crystal & symmetry & case & theory & remark & result & experiment \\
\hline
MgLa2Ir3Ge4 & P-4m2 & Cd substituting for Mg, 1 in 4 & BEEF-vdW & - & N(E) within ~0.4 eV of E$_{F}$ 0.612 states/eV per atom & - \\
InAl$_{2}$P$_{3}$ & R3 & substitutional Ge on the Al site (site 1 of 2), 1 in every 16 substituted & r2SCAN+rVV10 & doubtful: it includes the strain energy of another functional's geometry & substitutional energy 2.30 eV & - \\
MgHgSi$_{2}$As$_{4}$ & Ama2 & - & DFT-PBEsol & - & formation enthalpy -0.06 eV per atom & - \\
CdZnSeTe & I2$_{1}$2$_{1}$2$_{1}$ & neutral native Te interstitial, 32-atom simulation cell, with respect to the elemental phases & r2SCAN+SOC & doubtful: it includes the strain energy of another functional's geometry & formation energy E$_{f}$ 1.98 eV & - \\
Ti$_{4}$CoCu$_{3}$ & I4mm & - & DFT-HSE06 & - & N(E) within ~0.2 eV of E$_{F}$ 0.547 states/eV per atom & - \\
W$_{2}$Mo$_{2}$S$_{5}$Te$_{3}$ & Pm & - & HSE06+D3(BJ) & - & theoretical widest band gap in the vicinity of the Fermi level 0.837 eV; theoretical gap between the highest occupied and lowest unoccupied levels 0.837 eV & - \\
Mn3Sn & P63/mmc & - & DFT-PBEsol & - & N(E) within ~0.2 eV of E$_{F}$ 1.067 states/eV per atom; spin polarisation in the vicinity of the Fermi level 27.39 %; highest spin moment of any atom 1.604 μ_B & ordered moment 3 μB (for Mn, by neutron diffraction) \\
AuAgSn$_{2}$ & P2$_{1}$/m & - & PET-MAD-S 1.6 (machine-learned potential) & - & atomic volume 22.1 Å³/atom & - \\